DFT results

- WTaCO [P3m1], same cell size and shape as TaWCN: GGA-PBE density of states within about 0.2 eV of the Fermi energy 0.866 states/eV per atom, average v$_F$ 2.147 10⁵ m/s
- CaBe$_3$O$_4$ [I$\bar{4}$2m]: GGA-PBE cell volume per atom 8.9 Å³/atom
- NbYBa$_2$O$_6$ [Fm$\bar{3}$m], biaxially strained by -0.75% in the (001) plane: r²SCAN cell volume per atom 15.0 Å³/atom [experimental value: unstrained NbYBa2O6 (Fm-3m): volume = 14.99 Å³/atom (diffraction)]
- Y2HfZrO7 [Cm]: GGA-PBE theoretical bandgap 4.56 eV
- ordered AlW$_{0.5}$Mo$_{0.5}$ [C2/m], biaxially strained by +2% in the (001) plane: r²SCAN d$_{max}$ from W to its first coordination shell 3.237 Å, strain component in the direction normal to (001) -1.209 %
- NiAsO$_3$ [R3c]: GGA-PBEsol (remark: not the ground state) cell volume per atom 10.3 Å³/atom
- PbPd$_2$La$_2$ [P4/mbm]: GGA-PBE density of states within about 0.2 eV of the Fermi energy 0.645 states/eV per atom
- ordered Hf$_{0.5}$Zr$_{0.5}$Cl$_4$ [P2], biaxially strained by +1.5% in the (001) plane: PET-OMAD-S+D3(BJ) (machine-learned potential) cell volume per atom 26.1 Å³/atom
- Zn$_3$LiB [P6/mmm]: GGA-PBE cell volume per atom 13.9 Å³/atom
- MgPb3Cd2O6 [P4mm], at 3 GPa: r2SCAN+rVV10 harmonic mean of the directional hole effective masses 1.109 mₑ
- AlB2-type TaB$_2$ [P6/mmm], same cell size and shape as MoB$_2$: GGA-PBEsol elastic modulus C$_{13}$ 268.5 GPa, elastic modulus C$_{33}$ 538.9 GPa, elastic modulus C$_{44}$ 271.7 GPa, Hill-averaged Poisson ratio 0.236, polycrystalline longitudinal elastic wave velocity v$_l$ 7.398 km s⁻¹, speed of sound (shear waves, polycrystal) 4.349 km s⁻¹
- HfVS$_2$Se$_2$, isolated sheet: GGA-PBEsol density of states within about 0.2 eV of the Fermi energy 0.459 states/eV per atom, near-E$_F$ spin polarization 74.31 %, maximum local spin moment 1.065 Bohr magnetons
- Mn3Co2Ni [P4/mmm], -1.6% biaxial strain in the (001) plane: PET-OMat-S (machine-learned potential) strain energy 4.146 meV atom⁻¹, mean biaxial stress (tension positive) -3.448 GPa
- AsSb$_3$Se$_3$Te$_3$ [R3m]: rev-vdW-DF2 (remark: doubtful: it includes the strain energy of another functional's geometry) formation enthalpy -0.11 eV/atom
- ordered Sn$_{0.25}$Si$_{0.75}$O$_2$ [P3]: r²SCAN (remark: doubtful: it includes the strain energy of another functional's geometry) formation enthalpy -2.63 eV/atom
- β-ZrNI: rev-vdW-DF2 cell volume per atom 21.3 Å³/atom
- Pt$_4$MgLi [P$\bar{6}$]: PW91 density of states within about 0.2 eV of the Fermi energy 0.457 states/eV per atom
- Cu$_2$IrReP$_6$ [R$\bar{3}$], at 4 GPa: revPBE density of states within about 0.2 eV of the Fermi energy 0.555 states/eV per atom
- MgCaH$_4$ [P2$_1$/m], biaxially strained by -2.25% in the (010) plane: PET-OMat-S (machine-learned potential) cell volume per atom 10.4 Å³/atom
- Al$_2$Zn [P$\bar{3}$m1]: r²SCAN theoretical bandgap 0.00 eV
- CrMoW$_2$N$_4$ [P$\bar{3}$m1], [11$\bar{2}$0] axis strained uniaxially by +0.75%: MACE-MPA-0 (machine-learned potential) strain energy 0.761 meV atom⁻¹, σ$_{uniaxial}$ (tensile > 0) 3.322 GPa
- ordered WSnS$_{2.5}$Te$_{1.5}$ [P3m1], biaxially strained by -0.5% in the (0001) plane: r2SCAN+D3(BJ) cell volume per atom 22.6 Å³/atom
- TaYO$_4$ [P$\bar{4}$m2], at 9 GPa: optB88-vdW theoretical E$_g$^dir 2.913 eV [experimental value: TaYO4 (C2/c) at ambient pressure: band gap = 5.0 eV (transmittance)]
- SnCdLu [F$\bar{4}$3m]: GGA-PBEsol density of states within about 0.2 eV of the Fermi energy 0.616 states/eV per atom, average v$_F$ 6.258 10⁵ m/s, arithmetic mean of the Voigt and Reuss shear moduli 8.80 GPa, E$_{Hill}$ 25.11 GPa, elastic modulus C$_{11}$ 69.19 GPa, elastic modulus C$_{12}$ 50.87 GPa